Calculations on Mg2Zn3Se2Te3 (R3m) with r²SCAN yield a volume of 27.8 Å³ per atom.
With MACE-MPA-0+D3(BJ) (machine-learned potential), we obtain for Ge3SiO8 (P2/m) a volume of 9.1 Å³ per atom.
Calculations on ordered Ga₀.₆Al₀.₄P₀.₂As₀.₈ (Cm, #8) with r²SCAN+D3(BJ)-ATM yield a volume of 22.0 Å³ per atom.
With r²SCAN, we obtain for intermetallic AgZnGa (I4mm, #107) a volume of 16.3 Å³ per atom.
Calculations on Sc4AsP2S (Cmmm) with r²SCAN yield a volume of 18.9 Å³ per atom.
With HSE06, we obtain for PtKO₆I (P312, #149) a volume of 15.6 Å³ per atom.
With r²SCAN, we obtain for RbKNaSb (P-3m1) a volume of 39.5 Å³ per atom.
With rev-vdW-DF2, we obtain for intermetallic HfAg (P4/nmm, #129) a volume of 19.4 Å³ per atom.
Calculations on rutile-type iridium(IV) oxide with PBEsol yield a volume of 10.5 Å³ per atom. Measurements on IrO2 (P42/mnm) find a volume of 10.68 Å³/atom (diffraction).
Calculations on Ti2CuAl2 (Fmm2) with PBEsol yield a volume of 14.8 Å³ per atom.
With PBEsol, we obtain for molybdenum indium oxide (MoInO₄) (I4₁md, #109) a volume of 12.0 Å³ per atom.
With r²SCAN, we obtain for intermetallic Fe₅Ni₇ (Cmmm, #65) a volume of 11.1 Å³ per atom.